DFT results

Crystal, Symmetry, System, Method, Remark, Result, experimental value
RbBiS2, "R3m, No. 160", -, r²SCAN, -, bulk modulus K 41 GPa, -
LaTiO3 (lanthanum titanium trioxide), "Imma, No. 74", -, optB86b-vdW, -, electronic density of states near the Fermi level (within about 0.2 eV) 0.462 states/eV per atom, -
Sb2Se, C2/m, -, optB88-vdW, doubtful: it includes the strain energy of another functional's geometry, enthalpy of formation 0.03 eV atom⁻¹, -
In4ZrTe4, P-1, "+2% uniaxial strain along [001], other dimensions held", r²SCAN, -, theoretical band-gap energy 0.17 eV, -
VPd6In, "P4/mmm, No. 123", -, MACE-MPA-0 (machine-learned potential), -, cell volume per atom 15.7 Å^3/atom, -
Tl3SbBr6, "Fm-3m, No. 225", -, r²SCAN, -, enthalpy of formation -0.88 eV atom⁻¹, -
PtGeNiSi3, "Pm, No. 6", -, r²SCAN, -, theoretical density 7.518 g cm⁻³; average nearest-neighbor distance 2.366 angstrom; a 4.940 angstrom; cell length b 3.557 angstrom; lattice parameter c 10.37 angstrom; conventional unit cell angle β 95.51 °, -
TaCoNiAl5, Pmm2, -, SCAN, -, electronic density of states near the Fermi level (within about 0.2 eV) 0.449 states/eV per atom, -
TeS3O8, "C2, No. 5", -, RS-DDH, -, theoretical band-gap energy 4.89 eV, -
NaLuCo4O8, "F-43m, No. 216", -, CHGNet 0.3.0 (machine-learned potential), -, longitudinal wave speed c_L in a polycrystal 5.078 km/s; polycrystalline transverse sound velocity 2.102 km/s; elastic-constant Debye temperature T_D 320.6 K, -
InGaNSb, "P3m1, No. 156", -, DFT-LDA, -, lowest optical-branch frequency at the BZ center (negative for an imaginary mode) 52.73 cm-1, -
ZrTaSi, "P-62m, No. 189", -, DFT-LDA, -, cell volume per atom 17.2 Å^3/atom, -
MgLi2SiS4, Aem2, -, PBEsol+D3, -, enthalpy of formation -1.20 eV atom⁻¹, -
rhombohedral germanium(II) telluride, -, "[1-100], [11-20] shear strain component = +4.5%", MACE-MPA-0 (machine-learned potential), -, elastic strain energy 4.722 meV/atom; shear stress 1.174 GPa, -
Rb3NaAg2Bi2, "Pm, No. 6", -, DSH, -, theoretical band-gap energy 1.21 eV, -
ScAsO4, P21/c, -, PBEsol0, -, theoretical band-gap energy 4.47 eV, -
BaPbSnBiO6, "F-43m, No. 216", -, WC, doubtful: it includes the strain energy of another functional's geometry, enthalpy of formation -1.61 eV atom⁻¹, -
HoMn2, "Fd-3m, No. 227", -, GGA-PBEsol, doubtful, highest spin magnetic moment among all atomic sites 3.720 μB, -
M-diniobium pentoxide, "I4/mmm, No. 139", uniaxial [110] strain of -2%, GGA-PBEsol, -, m_e* 0.49 mₑ, unstrained Nb2O5 (phase not stated): electron mass 3 m_e (density-of-states)
Pt6NiBi, "P4/mmm, No. 123", -, HSE03, doubtful; without LO-TO splitting, highest-frequency Γ mode without LO–TO splitting 187 cm-1, -
Pd5Cd, "C2/m, No. 12", -, GGA-PBEsol, without LO-TO splitting, highest-frequency Γ mode without LO–TO splitting 221 cm-1, -
Cs3NaTe4, "Immm, No. 71", uniaxial [001] strain of +1.6%, HSE, -, d_max from Cs to its first coordination shell 4.392 angstrom; mean strain normal to the load axis -0.519 %, -
Bi2RuFeO6, "P4/mmm, No. 123", at 10 GPa, GGA-PBEsol, -, electronic density of states near the Fermi level (within about 0.2 eV) 0.507 states/eV per atom; spin polarization ratio near the Fermi energy -41.00 %; highest spin magnetic moment among all atomic sites 3.116 μB, -
MnAs, Pnma, on the lattice of MnP, HSEsol, -, highest spin magnetic moment among all atomic sites 2.285 μB, "unstrained MnAs (P63/mmc): ordered moment 2.7 μB (powder, for Mn, 293 K, form factor extrapolated to H = 0, neutron diffraction)"
FeAlSi2, "Cmcm, No. 63", -, SevenNet-0 (machine-learned potential), -, enthalpy of formation -0.43 eV atom⁻¹, -
Ga4Se3S, "P1, No. 1", "39% unlike-species pairs, Cm ordering", HSE06+D3, -, a 3.718 angstrom; cell length b 6.439 angstrom; lattice parameter c 8.419 angstrom; theoretical density 4.667 g cm⁻³; average nearest-neighbor distance 2.411 angstrom, -
Rb2MnI4, "I4/mmm, No. 139", -, AK13, not the ground state, theoretical band-gap energy 1.91 eV, -
PdTe5, "C2/m, No. 12", +2% isotropic strain within the (001) plane, r²SCAN, -, a 8.131 angstrom; cell length b 4.187 angstrom; lattice parameter c 10.79 angstrom; theoretical density 6.739 g cm⁻³; average nearest-neighbor distance 2.813 angstrom; shortest Te nearest-neighbour distance 2.702 angstrom, -
V2CoNiSi2, "P-4m2, No. 115", +0.5% isotropic strain within the (001) plane, AM05, doubtful, magnetization M 0.00 μB/atom, -
orthorhombic plumbous oxide, -, -, rev-vdW-DF2, -, cell volume per atom 19.6 Å^3/atom, volume 19.08 Å³/atom (diffraction)
AgPbBi2Te4, P2/m, at 2 GPa, GGA-PBEsol, doubtful, electronic density of states near the Fermi level (within about 0.2 eV) 0.445 states/eV per atom, -
Ag2AlGaO4, "R-3m, No. 166", -, GGA-PBEsol, -, bulk modulus K 163 GPa, -